Computed values

brownmillerite Sr2In2O5 (space group Ima2) (temperature: 300) was studied in self-consistent phonons (a learned potential corrected by r2SCAN, on DFT's structure as the potential relaxed it when warm), where its static frequency of the softest supercell mode at room temperature from SCPH with an r2SCAN-corrected MLIP equals 48 1/cm, its static ω of the softest cell-doubling phonon (T = 300 K, SCPH, r²SCAN-corrected ML potential) equals 48 1/cm, its static ω(Γ) of the lowest optical branch at room temperature (SCPH, ML potential corrected to r2SCAN) equals 68 1/cm, its static frequency of the lowest zone-center optical phonon, if polar, at room temperature (SCPH, r2SCAN-corrected potential) equals 68 1/cm, its SCPH anharmonicity parameter σ at room temperature with quantum nuclear motion, using an interatomic potential corrected to the r2SCAN level equals 0.23 and its SCPH volume V at room temperature with an interatomic potential corrected to the r2SCAN level equals 15.79 Å³ per atom. Experimentally, it has a volume of 15.46 Å³/atom (diffraction).